crystal & space group & case & measured & functional & remark & highest-frequency Γ mode without LO–TO splitting [cm^-1] \\
\hline
Ca2CuO2Br2 & - & 2D sheet & - & DFT-r2SCAN & without LO-TO splitting & 622 \\
BN & P-6m2 & -1% uniaxial strain along [11-20] & unstrained BN (hexagonal, AA' stacking, P63/mmc): highest zone-centre phonon 1367 cm⁻¹ (infrared spectroscopy) & DFT (LDA) & without LO-TO splitting & 1449 \\
ZrTi2PtSi4 & No. 6 & - & - & PET-OMat-S (machine-learned potential) & without LO-TO splitting & 428 \\
Pb3Si5 & Amm2 & - & - & DFT-PBEsol & without LO-TO splitting & 450 \\
TiPtSi & No. 62 & -1% biaxial strain in the (010) plane & - & DFT-PBEsol & without LO-TO splitting & 460 \\
ZrSiS & P4/nmm & +1.6% biaxial strain in the (110) plane & unstrained ZrSiS (tetragonal PbFCl-type, P4/nmm): highest zone-centre phonon 347 cm⁻¹ (single crystal, 300 K, Raman spectroscopy) & DFT-PBEsol & without LO-TO splitting & 384 \\
Pb2SnTiO6 & No. 123 & - & - & MACE-MPA-0 (machine-learned potential) & without LO-TO splitting & 725 \\
Hg2Zn4Se3Te3 & No. 156 & +4.5% shear strain between [11-20] and [0001] & - & DFT-PBEsol & without LO-TO splitting & 227 \\